First-principles data

3R-MoTe2 in R3m, sheet, 2 layers by DFT (LDA) (remark: doubtful) => ionization energy 5.05 eV; vs experimental value: MoTe2 (P63/mmc): ionisation energy 4.9 eV ((0001) face, photoemission)
NaYF4 in R-3m, (11-20) surface, 5.7 Å film by DFT-PBE => ionization energy 7.63 eV
HfZrTi₂O₈ (hafnium zirconium titanium oxide) in No. 44, (100) slab, 10.1 Å thick by HSE03 => ionization energy 7.93 eV
zincblende InAs (110) surface, 8.6 Å thick by DFT-HSE06 => ionization energy 5.28 eV; vs experimental value: ionisation energy 5.42 eV ((110) face)
α-quartz BeF₂ (0001) surface, 12.2 Å thick by PBE0@PBE => ionization energy 11.95 eV
Al₅P₂As₂Sb (010) surface in No. 44, 4.0 Å thick by LAK => ionization energy 5.10 eV
hexagonal-diamond Ge in P63/mmc, (11-20) surface, 10.0 Å film, hydrogen-capped by DFT-PBE => ionization energy 4.52 eV
InAlP₂ (indium aluminum phosphide) in No. 26, (010) slab, 13.8 Å thick by HSE03 => ionization energy 5.72 eV
TlBiS₂ (thallium bismuth sulfide) in No. 166, (112̄0) slab, 4.1 Å thick by DFT-PBE => ionization energy 4.93 eV
InGaN₂ (indium gallium nitride) in No. 156, (112̄0) slab, 5.0 Å thick by DFT-PBEsol => ionization energy 5.33 eV
GeTiO₃ in No. 148, 2D sheet, 2 monolayers by DFT-HSE06 (remark: doubtful: the cells may differ in a second way, such as a distortion that only some of them made, so their differences needn't come from the stated change) => ionization energy 5.77 eV
SiGeO₄ (010) surface in No. 65, 12.4 Å thick by LAK => ionization energy 8.19 eV
B2PSb in P3m1, (11-20) surface, 8.7 Å film by DFT-PBE => ionization energy 4.86 eV
W₂S₃Se, neutral Se-on-S antisite defect (Se_S) (site 2 of 3) in a sheet, 36-atom simulation cell by HSE06@PBE (remark: doubtful) => ionization energy 5.50 eV
Zr2N2ClBr, sheet by DFT-PBE (remark: doubtful) => ionization energy 6.66 eV
MgHg₂STe₂ (112̄0) surface in No. 156, 4.5 Å thick by DFT-PBEsol => ionization energy 5.48 eV
tetragonal zircon BiVO4 in I41/amd, (110) surface, 7.7 Å film by DFT-r2SCAN => ionization energy 7.72 eV
MoSTe in R3m, sheet, 1 layer by DFT (LDA) (remark: doubtful) => ionization energy 4.63 eV
PbSiCS in No. 160, 2D sheet, 1-layer slab by PBE+D3(BJ) (remark: doubtful) => ionization energy 4.50 eV
3R-MoS₂, 2D sheet, 4 monolayers by DFT (LDA) (remark: doubtful) => ionization energy 5.26 eV; vs experimental value: MoS2 (2H monolayer, P63/mmc): ionisation energy 6.02 eV (monolayer, UPS)
MgSiO₃ (001) surface in No. 12, 22.1 Å thick by DFT (LDA) => ionization energy 6.27 eV
InGa4P5 in R3m, (11-20) surface, 5.9 Å film by DFT-PBEsol => ionization energy 5.36 eV
InGa4As3Sb2 in Cm, (010) surface, 6.3 Å film by DFT-PBEsol => ionization energy 4.84 eV
zincblende GaSb (110) surface, 8.6 Å thick by DFT-HSE06 => ionization energy 4.90 eV; vs experimental value: ionisation energy 4.76 eV (single crystal, (110) face, photoelectric threshold)